| Crystal | Symmetry | Case | observed | Functional | Remark | Result |
|---|---|---|---|---|---|---|
| AlB2-type TaB2 | P6/mmm | +2.4% biaxial strain in the (10-10) plane | unstrained TaB2 (P6/mmm): volume = 8.90 Å³/atom (diffraction) | GGA-PBEsol | - | volume per atom 9 Å^3/atom |
| YScZn2 | P4/mmm | - | - | PET-MAD-S 1.6 (machine-learned potential) | - | volume per atom 21 Å^3/atom |
| LaAg2Al2 | I4/mmm | - | - | PET-OMAD-S (machine-learned potential) | doubtful: it relaxed to a cell whose proportions differ from the given one's by over 8% | lowest zone-centre optic mode frequency (negative when imaginary) 84.06 1/cm |
| SiSe₂ | I-42d | biaxially strained by +2.4% in the (001) plane | - | WC | - | total energy per atom referenced to zero strain 1.281 meV atom⁻¹; average of the two in-plane principal stresses (tension taken as positive) 0.426 GPa |